{"formula": "half-Heusler HoNiSb", "xc": "MACE-MPA-0 (machine-learned potential)", "formation energy per atom [eV per atom]": -0.91}
{"formula": "Ag3Cu3Al2", "sg": "R-3m", "xc": "PET-OMat-S (machine-learned potential)", "bulk modulus B [GPa]": 110}
{"formula": "Al2O3", "sg": "R3m", "measured": "Al2O3 (corundum, R-3c): highest zone-centre phonon 751 cm⁻¹ (ceramic, Raman backscattering)", "xc": "SevenNet-l3i5 (machine-learned potential)", "remark": "without LO-TO splitting", "highest Γ-point phonon frequency [cm⁻¹]": 814}
{"formula": "BaAg2O2", "sg": "P-3m1", "xc": "GGA-PBE", "formation energy per atom [eV per atom]": -0.94}
{"formula": "Pb₄SSe₃", "sg": "I4/mmm, tetragonal", "xc": "r2SCAN meta-GGA", "harmonic average of the effective mass of holes over crystal directions [mₑ]": 0.134}
{"formula": "AuCuSn₂", "sg": "P-3m1, trigonal", "xc": "PET-OMat-S (machine-learned potential)", "bulk modulus B [GPa]": 70}
{"formula": "SnGe9", "sg": "Imm2", "case": "+1.5% uniaxial strain along [100]", "xc": "GFN1-xTB (tight binding)", "DOS near E_F (about ±0.2 eV) [states/eV per atom]": 0.035, "elastic strain energy [meV per atom]": 1.421, "σ (uniaxial, tension positive) [GPa]": 1.070}
{"formula": "Zr2NO", "sg": "R-3m", "case": "at 5 GPa", "xc": "GGA-PBEsol", "DOS near E_F (about ±0.2 eV) [states/eV per atom]": 0.381, "average v_F [10⁵ m/s]": 7.525}
{"formula": "SMoO₆", "sg": "P4/mmm, tetragonal", "xc": "r2SCAN meta-GGA", "remark": "doubtful: it includes the strain energy of another functional's geometry", "formation energy per atom [eV per atom]": -1.04}
{"formula": "PbZnS₂", "sg": "P3m1, trigonal", "xc": "MACE-MPA-0 (machine-learned potential)", "lowest zone-centre optic mode frequency (negative when imaginary) [cm⁻¹]": 30.82}
{"formula": "BaScBO₃F₂", "sg": "P-62c, hexagonal", "xc": "r2SCAN meta-GGA", "harmonic average of the effective mass of holes over crystal directions [mₑ]": 4.307, "arithmetic mean of the Voigt and Reuss shear moduli [GPa]": 33.68, "Young's modulus (Voigt–Reuss–Hill average) [GPa]": 86.95, "stiffness matrix element C11 [GPa]": 126.0, "stiffness matrix element C12 [GPa]": 74.87}
{"formula": "BaSr₂Ge₃O₉", "sg": "P4/mmm, tetragonal", "xc": "rigid-ion Morse (force field)", "atomic volume [A^3/atom]": 11.5}
{"formula": "YAl₂Ge₂", "sg": "P-3m1, trigonal", "measured": "volume 20.52 Å³/atom (diffraction)", "xc": "GGA-PBE", "atomic volume [A^3/atom]": 21.2}
{"formula": "Cs₃AuTe", "sg": "P6₃/mmc, hexagonal", "xc": "PET-OMAD-S (machine-learned potential)", "atomic volume [A^3/atom]": 60.7}
{"formula": "MnPtGa", "sg": "P63/mmc", "case": "-0.8% biaxial strain in the (0001) plane", "xc": "DFT-LDA", "DOS near E_F (about ±0.2 eV) [states/eV per atom]": 0.531, "spin polarization ratio near the Fermi energy [%]": -33.96, "largest local magnetic moment (spin contribution) [Bohr magnetons]": 2.952, "elastic strain energy [meV per atom]": 2.457, "direction-averaged in-plane stress σ_ip (positive for tension) [GPa]": -3.428}
{"formula": "ReMoO₆", "sg": "P42₁2, tetragonal", "xc": "MACE-MPA-0 (machine-learned potential)", "remark": "without LO-TO splitting", "highest Γ-point phonon frequency [cm⁻¹]": 977}
{"formula": "TiV2NbO8", "sg": "Pm", "case": "+4.5% shear strain between [010] and [100]", "xc": "GGA-PBE", "nearest-neighbor distance averaged over all atoms [angstrom]": 1.861}
{"formula": "Zn5HgSe5Te", "sg": "P3m1", "xc": "DFT-LDA", "atomic volume [A^3/atom]": 23.7}
{"formula": "TiV₂Si₂C₅", "sg": "R3m, rhombohedral", "case": "lattice parameters set to TiMo₂Si₂C₅ values", "xc": "MS2", "calculated band gap [eV]": 0.00}
{"formula": "IrPtO₄", "sg": "P-3m1, trigonal", "case": "biaxial ε_∥ = -0.8%, (0001) plane", "xc": "GGA-PBEsol", "DOS near E_F (about ±0.2 eV) [states/eV per atom]": 0.429}
{"formula": "Ta₂VC₃", "sg": "Immm, orthorhombic", "xc": "r2SCAN meta-GGA", "atomic volume [A^3/atom]": 10.5}
{"formula": "W₂Se₃Te", "sg": "Pmm2, orthorhombic", "xc": "HSEsol", "calculated band gap [eV]": 1.26}
{"formula": "SbVC₂", "case": "2D form", "xc": "GGA-PBEsol", "remark": "doubtful", "E_vac − E_CBM [eV]": 5.33}
{"formula": "WMoS₄", "case": "2D form, lattice parameters set to WMoSe₄ values", "xc": "DFT-LDA", "calculated band gap [eV]": 0.83}
{"formula": "InSn", "sg": "P6₃/mmc, hexagonal", "case": "biaxial ε_∥ = +1%, (11-20) plane", "xc": "r2SCAN meta-GGA", "remark": "doubtful", "average v_F [10⁵ m/s]": 11.15}
{"formula": "SiGe₅N₈", "sg": "Pm, monoclinic", "case": "biaxial ε_∥ = +0.5%, (001) plane", "xc": "DFT-LDA", "atomic volume [A^3/atom]": 12.0}
{"formula": "β-Ga2O3", "sg": "C2/m", "measured": "band gap 4.9 eV (direct)", "xc": "revPBE", "calculated band gap [eV]": 2.47}
{"formula": "Mo₃ReS₄Se₄", "sg": "P3m1, trigonal", "case": "biaxial ε_∥ = -0.75%, (0001) plane", "xc": "r2SCAN+rVV10", "DOS near E_F (about ±0.4 eV) [states/eV per atom]": 0.184, "spin polarization ratio near the Fermi energy [%]": 49.39, "largest local magnetic moment (spin contribution) [Bohr magnetons]": 0.781}
{"formula": "BaCaHf₂O₆", "sg": "Pm, monoclinic", "case": "lattice parameters set to BaCaTi₂O₆ values", "xc": "GGA-PBEsol", "nearest-neighbor distance averaged over all atoms [angstrom]": 2.059, "average Hf-site bond length (6 nearest neighbors) [angstrom]": 1.971}
{"formula": "HfMoO5", "sg": "Pmn21", "case": "at 4 GPa", "xc": "GGA-PBEsol", "a-axis lattice constant [angstrom]": 3.796, "unit cell dimension b [angstrom]": 3.887, "lattice parameter c [angstrom]": 13.03, "density [g/cm³]": 6.123, "nearest-neighbor distance averaged over all atoms [angstrom]": 1.870, "distance from oxygen to the closest atom in its first coordination shell [angstrom]": 1.728}
{"formula": "GeBiInTe₄", "sg": "I-4m2, tetragonal", "xc": "GGA-PBEsol", "atomic volume [A^3/atom]": 30.9}
{"formula": "cubic rubidium cadmium fluoride", "sg": "Pm-3m, cubic", "case": "strained +1.5% in shear between [001] and [110]", "xc": "GGA-PBEsol", "average electron effective mass [mₑ]": 0.42}